First-principles data

VMn2Sb3 (vanadium manganese antimonide) (No. 194) by r²SCAN → G 37 GPa, Young modulus 95 GPa
Li3SbO4 (lithium orthoantimonate) (No. 2) by r²SCAN → G 51.5 GPa, Young modulus 122 GPa
LiRh6Si4 (P-6m2) by r²SCAN → G 79 GPa, Young modulus 209 GPa
hexagonal hafnium diboride by PBE → G 241 GPa, Young modulus 546 GPa; vs experimental value: shear modulus = 223 GPa (ceramic), Young's modulus = 500 GPa (polycrystal)
Ti(PO4)F (No. 15) by r2SCAN+rVV10 → G 59 GPa, Young modulus 141 GPa
Na2TiSbO5F (Pc) by r²SCAN → G 90.8 GPa, Young modulus 222 GPa
TlSbSe2 (R-3m) by r²SCAN → G 23 GPa, Young modulus 58 GPa
RbCuSb2Se4 (No. 63) by r2SCAN+rVV10 → G 18 GPa, Young modulus 47 GPa
Ge5P4 (No. 12) by r²SCAN → G 20 GPa, Young modulus 47 GPa
Lu3Zn2P3S2 (R3m), no spin by r2SCAN+rVV10 → G 48 GPa, Young modulus 122 GPa
MgBe4O5 (magnesium beryllium oxide) (No. 36) by r²SCAN → G 120 GPa, Young modulus 299 GPa
Ge2SiO6 (No. 12) by r2SCAN+rVV10 → G 72 GPa, Young modulus 172 GPa
CaBeF4 (calcium fluoroberyllate) (No. 88) by r²SCAN → G 46 GPa, Young modulus 118 GPa
WReOs2B2 (tungsten rhenium osmium boride) (No. 156) by r²SCAN → G 199 GPa, Young modulus 505 GPa
CaInGa (P63/mmc), no spin by r²SCAN → G 25 GPa, Young modulus 63 GPa
ZrReP (zirconium rhenium phosphide) (No. 62) by PBE → G 105 GPa, Young modulus 271 GPa
cubic barium cerate by r²SCAN → G 56 GPa, Young modulus 146 GPa
KHgVO4 (potassium mercury vanadium oxide) (No. 63) by r²SCAN → G 15.6 GPa, Young modulus 42 GPa
NaMn2AlO6 (C2/m) by r2SCAN+rVV10 → G 55 GPa, Young modulus 138 GPa
lambda-WFe2 by r²SCAN → G 119 GPa, Young modulus 305 GPa
HfRhGa5 (P4/mmm) by r²SCAN → G 49 GPa, Young modulus 129 GPa
GdNb2Mo3H4 (gadolinium niobium molybdenum hydride) (No. 123) by r²SCAN → G 72 GPa, Young modulus 190 GPa
Cd3(AsO4)2 (cadmium arsenate) (No. 12) by r²SCAN → G 26 GPa, Young modulus 70 GPa
ZrPS (No. 129), spin-restricted by r²SCAN → G 55 GPa, Young modulus 144 GPa